Calculations on ScHO2 [Cmc21] with PBE0 yield a theoretical energy gap of 7.05 eV.
Experimentally, unstrained LiAlO2 (P41212) has a volume of 10.43 Å³/atom (345 K, diffraction). Calculations on alpha-lithium aluminium oxide [R-3m] (+1% strain applied along the [0001] axis) with r2SCAN+D3(BJ) yield a volume per atom of 7.9 Å^3/atom.
With PBE, we obtain for GeSi3O8 [C2/m] (+2% (010) biaxial strain) a volume per atom of 8.7 Å^3/atom.
With PBEsol, we obtain for VCrCN [Pm] (using the CrHfCN cell parameters) (remark: doubtful) a DOS within ~0.4 eV of EF of 0.734 states/eV per atom, a spin polarisation in the vicinity of the Fermi level of 22.13 % and a largest atomic spin magnetic moment of 1.880 μB.
With MACE-MPA-0 (machine-learned potential), we obtain for Zn5S4Se [R3m] a C44 of 26.00 GPa.
Calculations on Al2AsPO8 [P222] with PBE0@PBE yield a theoretical energy gap of 6.15 eV.
Calculations on Al3BN4 [P3m1] with HSE06@PBE yield a theoretical energy gap of 5.96 eV.
Experimentally, SrCl2 (Fm-3m) has a band gap of 7.5 eV. Calculations on cubic strontium dichloride with GW (G0W0@PBE) yield a theoretical energy gap of 7.79 eV.